DFT results

[HSE06+D3(BJ)] C12H8AgN5O3 [#5], at a pressure of 1 GPa: volume = 10 Å³/atom; vs experimental value: C12H8AgN5O3 (C2) at ambient pressure: volume 11.46 Å³/atom (293 K, diffraction)
[r2SCAN] MoCo4Pt [#216], biaxial ε_∥ = +2%, (001) plane (remark: doubtful): density of states within about 0.2 eV of the Fermi level = 1.066 states/eV per atom, spin polarisation near the Fermi level = -46.77 %, largest spin moment on one atom = 1.913 μB, orbital moment of the most magnetic element = 0.067 μB, energy relative to the unstrained cell = 8.914 meV/atom, mean in-plane stress, positive in tension = 6.354 GPa
[r2SCAN] NiAuSn8 [#21]: volume = 24 Å³/atom
[HSE06] CrWB8 [#31]: density of states within about 0.4 eV of the Fermi level = 0.083 states/eV per atom
[HSE06+BSE] lithium oxide (Li2O) [#62], ε_[001] = +0.75%, uniaxial: binding energy of the lowest direct exciton = 0.945 eV, energy of the lowest bright exciton = 6.527 eV, refractive index at 589 nm with excitons = 1.809; vs experimental value: unstrained Li2O (Fm-3m): refractive index 1.644 (at 589.3 nm, 293 K)
[HSE06] RhCo2Ir2Al5 [#123] (remark: doubtful): lowest optical phonon at the zone centre (negative if imaginary) = 75.78 cm⁻¹
[HSE06] MgHgZnCdS4 [#8]: computed band gap = 2.1 eV
[PET-OMAD-S (machine-learned potential)] VGaS2 [#166]: elastic constant C11 = 115.0 GPa, elastic constant C12 = 40.02 GPa, elastic constant C13 = 16.29 GPa, elastic constant C33 = 106.9 GPa, elastic constant C44 = -6.05 GPa
[HSE06] KSrAs [#129], in the unit cell of KSrSb: computed band gap = 1.1 eV
[r2SCAN] Cu2OCl2 [#70]: formation energy = -0.7 eV/atom; vs experimental value: formation enthalpy -384.6 kJ/mol (298 K)
[r2SCAN] β2-Na2UF6: volume = 13 Å³/atom; vs experimental value: Na2UF6 (P3): volume 13.01 Å³/atom (diffraction)
[r2SCAN] Rb2Cu2TiS4 [#132], biaxial ε_∥ = +0.5%, (001) plane: volume = 23 Å³/atom; vs experimental value: unstrained Rb2Cu2TiS4 (P42/mcm): volume 22.95 Å³/atom (153 K, diffraction)